First-principles data

| Formula | Space group | System | Functional | Computed widest DOS gap near the Fermi level EF [eV] | Computed gap between the highest occupied and lowest unoccupied levels [eV] | observed |
|---|---|---|---|---|---|---|
| 2H-tungsten(IV) sulfide | - | neutral S monovacancy (V_S), 24-atom supercell at +2% (0001) epitaxial strain | HSE06 | 0.748 | 0.748 | WS2 (P63/mmc): band gap = 1.3 eV (single crystal, p-type) |
| lanthanum aluminium oxide | Imma | Sn-on-Al substitution (Sn_Al), 1 out of 8 | r2SCAN | 4.222 | 0.000 | undoped LaAlO3 (R-3c): band gap = 5.6 eV (single crystal, optical measurement) |